DFT results

| crystal | symmetry | system | theory | remark | result | measured |
|---|---|---|---|---|---|---|
| wurtzite CuCl | P63mc | +1% biaxial strain in the (0001) plane | GGA-PBE | - | unit-cell parameter a 3.869 Å; c 6.277 Å; density 4.041 g/cm³; nearest-neighbor distance averaged over all atoms 2.357 Å; minimum first-shell distance around Cu 2.357 Å; longest Cu bond length in the first coordination shell 2.366 Å | unstrained CuCl (F-43m): density = 4.19 g/cm³; unstrained CuCl (wurtzite, P63mc): a = 3.91, c = 6.42 Å (high-temperature phase) |
| TiTaNb4N6 | P3m1 | - | GGA-PBE | - | unit-cell parameter a 2.951 Å; c 17.11 Å; density 8.803 g/cm³; nearest-neighbor distance averaged over all atoms 2.216 Å; minimum first-shell distance around N 2.190 Å; longest N bond length in the first coordination shell 2.240 Å | - |
| tetragonal TlAgSe | No. 123 | under an applied pressure of 15 GPa | GGA-PBEsol | - | unit-cell parameter a 3.497 Å; c 5.459 Å; density 9.730 g/cm³; nearest-neighbor distance averaged over all atoms 2.558 Å; average Tl-site bond length (2 nearest neighbors) 2.730 Å | TlAgSe (TiNiSi type, Pnma) at ambient pressure: density = 8.93 g/cm³ (X-ray diffraction) |
| Li2TaNbS6 | R3 | +2% biaxial strain in the (0001) plane | GGA-PBE | - | unit-cell parameter a 6.441 Å; c 16.70 Å; density 3.988 g/cm³; nearest-neighbor distance averaged over all atoms 2.384 Å; minimum first-shell distance around Ta 2.335 Å; longest Ta bond length in the first coordination shell 2.613 Å | - |
| trigonal Ni3AgIn6 | No. 156 | - | GGA-PBEsol | - | unit-cell parameter a 4.436 Å; c 10.76 Å; density 8.809 g/cm³; nearest-neighbor distance averaged over all atoms 2.622 Å; minimum first-shell distance around Ag 2.797 Å; longest Ag bond length in the first coordination shell 3.008 Å | - |
| tetragonal CoNiSi4 | No. 141 | +0.8% uniaxial strain parallel to [110] | GGA-PBE | - | unit-cell parameter a 5.411 Å; c 10.68 Å; density 4.887 g/cm³; nearest-neighbor distance averaged over all atoms 2.321 Å; minimum first-shell distance around Si 2.317 Å; longest Si bond length in the first coordination shell 2.348 Å | - |
| O3-NaCrO2 | No. 166 | -2% uniaxial strain parallel to [1-100] | GGA-PBEsol | not the ground state | unit-cell parameter a 2.945 Å; c 15.85 Å; density 4.422 g/cm³; nearest-neighbor distance averaged over all atoms 2.076 Å; minimum first-shell distance around Cr 1.989 Å; longest Cr bond length in the first coordination shell 2.006 Å | unstrained NaCrO2 (α-NaFeO2 type, R-3m): a = 2.968, c = 15.94 Å |
| orthorhombic FeCoMnNi | No. 47 | - | GGA-PBEsol | - | unit-cell parameter a 3.453 Å; unit-cell parameter b 3.455 Å; c 3.476 Å; density 9.147 g/cm³; nearest-neighbor distance averaged over all atoms 2.442 Å; minimum first-shell distance around Co 2.442 Å | - |
| MnBi2Se4 | C2/m | -0.5% biaxial strain in the (001) plane | GGA-PBEsol | - | unit-cell parameter a 12.99 Å; unit-cell parameter b 4.001 Å; c 15.09 Å; density 7.385 g/cm³; nearest-neighbor distance averaged over all atoms 2.683 Å; minimum first-shell distance around Mn 2.540 Å | MnBi2Se4 (C2/m): a = 13.384, b = 4.093, c = 15.224 Å (on the paper's own axes) |
| La3FeAl2O9 | P4/mmm | - | GGA-PBEsol | - | unit-cell parameter a 3.773 Å; c 11.39 Å; density 6.870 g/cm³; nearest-neighbor distance averaged over all atoms 2.041 Å; minimum first-shell distance around La 2.667 Å; longest La bond length in the first coordination shell 2.686 Å | - |
| δ-MoN | P63mc | - | GGA-PBEsol | - | unit-cell parameter a 5.681 Å; c 5.631 Å; density 9.280 g/cm³; nearest-neighbor distance averaged over all atoms 2.134 Å; minimum first-shell distance around N 2.121 Å; longest N bond length in the first coordination shell 2.202 Å | a = 5.725, c = 5.608 Å (hexagonal, N superlattice); MoN (hexagonal): density = 9.2 g/cm³ (298 K) |
| orthorhombic In2Ga2SeTe3 | No. 25 | - | GGA-PBEsol | - | unit-cell parameter a 4.151 Å; unit-cell parameter b 5.959 Å; c 8.359 Å; density 6.673 g/cm³; nearest-neighbor distance averaged over all atoms 2.881 Å; minimum first-shell distance around Ga 2.801 Å | - |
| orthorhombic LaAlO3 | No. 74 | under an applied pressure of 8 GPa | GGA-PBEsol | - | unit-cell parameter a 5.273 Å; unit-cell parameter b 7.447 Å; c 5.293 Å; density 6.835 g/cm³; nearest-neighbor distance averaged over all atoms 1.989 Å; minimum first-shell distance around Al 1.872 Å | LaAlO3 (rhombohedral perovskite, R-3c) at ambient pressure: density = 6.51 g/cm³ |
| tetragonal Fe8Co7Ni | No. 123 | biaxially strained by +1% in the (001) plane | GGA-PBE | - | unit-cell parameter a 2.876 Å; c 22.46 Å; density 8.206 g/cm³; nearest-neighbor distance averaged over all atoms 2.468 Å; minimum first-shell distance around Co 2.455 Å; longest Co bond length in the first coordination shell 2.477 Å | - |
| Si5CGe4 | R3m | +1% uniaxial strain along [1-100] | r2SCAN meta-GGA | - | unit-cell parameter a 3.800 Å; c 46.49 Å; density 3.821 g/cm³; nearest-neighbor distance averaged over all atoms 2.267 Å; minimum first-shell distance around C 2.016 Å; longest C bond length in the first coordination shell 2.293 Å | - |
| HgCrSbO4 | Pnma | - | PBE+U | - | unit-cell parameter a 11.40 Å; unit-cell parameter b 6.827 Å; c 5.978 Å | - |